Calculated properties

DFT (PBEsol) run on YMnSi (P4/nmm) finished: total magnetic moment per atom = 0.62 Bohr magnetons per atom
DFT (PBE) run on Ti3C2Ge (P63/mmc), -1.2% biaxial strain in the (0001) plane finished: a = 3.060 angstrom, cell length c = 18.02 angstrom, density = 5.461 g/cm3, average nearest-neighbor distance = 2.211 angstrom, min. C–1NN distance = 2.080 angstrom, maximum distance from C to its first-shell neighbors = 2.186 angstrom; vs experiment: unstrained Ti3C2Ge (312 MAX phase, P63/mmc): density 5.6 g/cm³; unstrained Ti3C2Ge (P63/mmc): a = 3.07, c = 17.76 Å
DFT (PBE) run on cubic cadmium(II) fluoride, -3.6% biaxial strain parallel to (001) finished: calculated bandgap = 2.93 eV; vs experiment: unstrained CdF2 (Fm-3m): band gap 7.8 eV (an indirect gap, at an unstated temperature)
LAK run on STO (SrTiO₃) (P4mm), at a pressure of 10 GPa finished: calculated bandgap = 2.52 eV; vs experiment: SrTiO3 (perovskite, Pm-3m) at ambient pressure: band gap 3.25 eV (indirect)
DFT (LDA) run on ordered Hf₀.₂₅Zr₀.₇₅N (Cmmm) (remark: doubtful: it includes the strain energy of another functional's geometry) finished: ΔH_f = -2.17 eV atom⁻¹
PW91 run on ScFeRh (Imma), +3% biaxial strain in the (001) plane finished: DOS within ~0.2 eV of E_F = 0.762 states/eV per atom, spin polarization near the Fermi level = -10.38 %, maximum atom-resolved spin moment = 2.516 μ_B
DFT (PBE) run on Zr2V12Fe5 (R-3m) finished: a = 8.618 angstrom, cell length c = 12.49 angstrom
DFT (PBEsol) run on β-quartz silicon dioxide, ε_[11̄00] = -1.5%, uniaxial finished: volume per atom = 13.8 Å^3/atom; vs experiment: unstrained SiO2 (P6222): volume 13.23 Å³/atom (diffraction)
hybrid DFT (HSE06) run on PbIn₂Te₄, isolated sheet finished: calculated minimum direct energy gap = 1.044 eV
HSE06@PBE run on zinc-blende cadmium sulphide, at a pressure of 8 GPa finished: calculated bandgap = 2.27 eV; vs experiment: CdS (F-43m) at ambient pressure: band gap 2.5 eV
AM05 run on ordered Sn₀.₁₂₅Si₀.₈₇₅ (Pm), +1.5% biaxial strain parallel to (100) finished: volume per atom = 22.2 Å^3/atom
DFT (PBE) run on Mn6InSn (P-6m2) (remark: not the ground state) finished: DOS within ~0.2 eV of E_F = 1.089 states/eV per atom, spin polarization near the Fermi level = 3.30 %, maximum atom-resolved spin moment = 1.808 μ_B
PBE+D3(BJ) run on Hf2P3I3 (Pm), -1% biaxial strain in the (001) plane finished: E_strained − E_unstrained = 1.386 meV/atom, mean biaxial stress (tension positive) = -0.729 GPa
PET-OMat-S (machine-learned potential) run on CoNiCu₂ (P3m1) finished: single-crystal elastic constant C44 = 51.51 GPa
DFT (r2SCAN) run on NaCl-type tin antimonide (remark: without LO-TO splitting) finished: maximum zone-center phonon frequency (no LO-TO splitting) = 70 cm^-1
DFT (PBE) run on magnesium metal (Mg) (C2/m) finished: calculated bandgap = 0.00 eV; vs experiment: Mg (hex, P63/mmc): band gap 0 eV (a metal, no gap)